First-principles data

[DFT (PBEsol)] NiH (nickel monohydride), (001) surface slab, ~11 Å thick, outermost Ni replaced by V: WF = 4.27 eV
[DFT (PBEsol)] Pt₃Hg (111) surface (space group Pm-3m), 11.6 Å thick: WF = 5.32 eV
[DFT (PBE)] Ti (titanium) (space group Fm-3m), (110) surface, 11.5 Å thick: WF = 3.32 eV [measured: Ti (P63/mmc): work function 4.33 eV (clean surface in vacuum)]
[WC] CSi₃ (11-20) surface (space group P3m1), 10.1 Å thick: WF = 4.60 eV
[DFT-LDA] B20 RuGe (001) surface, 12.2 Å thick: WF = 4.88 eV
[DFT (PBE)] Ti2N (space group R-3m), (11-20) surface, 6.0 Å film: WF = 3.12 eV
[DFT (PBEsol)] WGe (001) surface (space group P2₁3), 10.0 Å thick: WF = 4.45 eV
[DFT (PBE)] Pd2GeSi (space group P21), (100) surface, 9.9 Å film: WF = 4.42 eV
[DFT (PBE)] 2H-TaS2 (space group P63/mmc), sheet, 2 layers: WF = 6.02 eV [measured: TaS2 (P63/mmc): work function 5.6 eV]
[HSE03] NbAs (niobium monoarsenide) (space group I4₁md), (110) surface, 4.9 Å thick: WF = 4.65 eV
[DFT (PBEsol)] NbCrC (100) surface (space group P4/nmm), 7.7 Å thick: WF = 4.05 eV
[optB88-vdW] YZrCl₂ (space group R3m), isolated sheet, 1 monolayer (remark: doubtful): WF = 5.16 eV
[optB86b-vdW] Cu (copper), (001) surface slab, ~11 Å thick, outermost Cu replaced by Pt: WF = 5.87 eV
[DFT (PBEsol)] orthorhombic palladium diselenide (100) surface, 15.8 Å thick: WF = 5.06 eV [measured: PdSe2 (puckered pentagonal layered, Pbca): work function 4.88 eV (film, 20 layers, Kelvin probe force microscopy)]
[DFT (PBEsol)] VGeSn (010) surface (space group Fdd2), 11.2 Å thick: WF = 4.34 eV
[DFT-LDA] W2Re (space group Fmmm), (001) surface, 19.8 Å film: WF = 5.22 eV